Within r²SCAN, monoclinic Ba5Cr5O14 in C2/m, #12 is found to have a net magnetic moment of 0.00 μB/atom.

Within vdW-DF2, orthorhombic FeAlF5 in Immm, #71 (ε = +2.25% along [010], all other strain components zero) is found to have a net magnetic moment of 0.57 μB/atom.

tetragonal ordered Hg0.5Zn0.5SnO2 in P4mm, #99 was studied in rev-vdW-DF2, where its density of states within about 0.2 eV of the Fermi level equals 0.077 states/eV per atom.

trigonal ordered CdSe0.5Te0.5 in P3m1, #156 was studied in SCAN (remark: doubtful: it includes the strain energy of another functional's geometry), where its energy relative to the R-3m structure equals -140.2 meV/atom.

Ca3MnO4 in C2/m (-0.5% biaxial strain in the (010) plane) was studied in PET-OMat-S+D3(BJ) (machine-learned potential), where its energy relative to the unstrained cell equals 0.486 meV/atom and its mean in-plane stress, positive in tension equals -1.194 GPa.

monoclinic ordered InGa0.5Al0.5O3 in Cm, #8 was studied in MACE-MPA-0+D3(BJ) (machine-learned potential), where its shear modulus (Hill average) equals 48.31 GPa, its Young's modulus (Hill average) equals 125.6 GPa, its Poisson's ratio (Hill average) equals 0.300, its longitudinal speed of sound in a polycrystal equals 5.338 km/s, its transverse speed of sound in a polycrystal equals 2.852 km/s and its elastic Debye temperature equals 416.5 K.

tetragonal MoSiAs in P4/nmm, #129 (using the NbSiAs cell parameters) was studied in GGA-PBE, where its mean distance to the nearest neighbour equals 2.601 Å and its mean distance from the Mo site to its 9 nearest neighbours equals 2.699 Å.

orthorhombic LuAlZrO5 in Amm2, #38 (at a pressure of 6 GPa) was studied in MS2, where its mean electron effective mass equals 0.64 m_e.

Within r2SCAN+rVV10, monoclinic PdNiGeSi in Pm, #6 (remark: doubtful: it includes the strain energy of another functional's geometry) is found to have a formation energy of -0.37 eV/atom.

rhombohedral HfSiC2 in R3m, #160 (+2% equibiaxial strain in (0001)) was studied in GGA-PBEsol, where its strain normal to the (0001) plane equals -1.093 %.

Within GGA-PBE, tetragonal TlReS4 in I41/amd, #141 (using the CsReS4 cell parameters) is found to have a mean distance to the nearest neighbour of 2.441 Å and a mean distance from the Tl site to its 12 nearest neighbours of 3.931 Å.

Within GW (G0W0 from PBE), rhombohedral ordered ScAl0.5Ga0.5O3 in R3, #146 (+3.6% equibiaxial strain in (0001)) is found to have a calculated band gap of 5.35 eV.

Within MACE-MPA-0 (machine-learned potential), LuAgV4O12 in P-1 is found to have a volume of 15.8 Å³/atom.

Within GGA-PBEsol, orthorhombic ordered CsPbI1.5Br1.5 in Pmm2, #25 is found to have a hole mass (harmonic mean over directions) of 0.142 m_e.

Within rev-vdW-DF2, Sn2CGe in P-6m2 is found to have a density of states within about 0.2 eV of the Fermi level of 0.665 states/eV per atom.

Within GGA-PBE, Ti4AlSi3 in Pm is found to have a density of states within about 0.2 eV of the Fermi level of 0.530 states/eV per atom.

Within MACE-MPA-0 (machine-learned potential), rhombohedral Ga6O in R-3m, #166 (remark: without LO-TO splitting) is found to have a highest zone-center phonon frequency of 506 cm-1.

hexagonal CrSb (chromium antimonide) in P63/mmc, #194 (at a pressure of 10 GPa) was studied in r²SCAN, where its net magnetic moment equals 1.40 μB/atom.

Experimentally, unstrained SiO2 (P43212) has an electronic permittivity of 2.211 (in the basal plane). Experimentally, unstrained SiO2 (α-cristobalite, P41212) has a refractive index of 1.484 (at 589.2 nm) and a size of the birefringence of 0.003 (single crystal, average value for the natural mineral). alpha-cristobalite SiO2 in P41212 (-1.5% biaxial strain in the (001) plane) was studied in GGA-PBEsol, where its mean electronic relative permittivity equals 2.301, its long-wavelength refractive index (mean over directions) equals 1.517 and its birefringence (extraordinary less ordinary index) equals -0.001.

Within PET-MAD-S 1.6 (machine-learned potential), monoclinic In2Al2As3Bi in Pm, #6 is found to have a lowest optical phonon at the zone centre (negative if imaginary) of 44.82 cm⁻¹.

Within GGA-PBEsol, cubic ordered Ba0.5Sr0.5HfO3 in Fm-3m, #225 (+0.8% equibiaxial strain in (110)) is found to have a density of 7.928 g/cm³, a mean distance to the nearest neighbour of 2.236 Å, a shortest distance from O to its first shell of neighbours of 2.066 Å, a longest distance from O to its first shell of neighbours of 2.080 Å and a strain normal to the (110) plane of -0.539 %.

A sheet of SiPH6F was studied in PBE0@PBE, where its calculated smallest direct gap equals 7.430 eV.

Within GW (G0W0 from PBE), In2GaP3 in P3m1 is found to have a calculated smallest direct gap of 1.226 eV.

monoclinic ordered PdGe0.25Si0.75 in Pm, #6 was studied in GGA-PBEsol, where its density of states within about 0.2 eV of the Fermi level equals 0.262 states/eV per atom.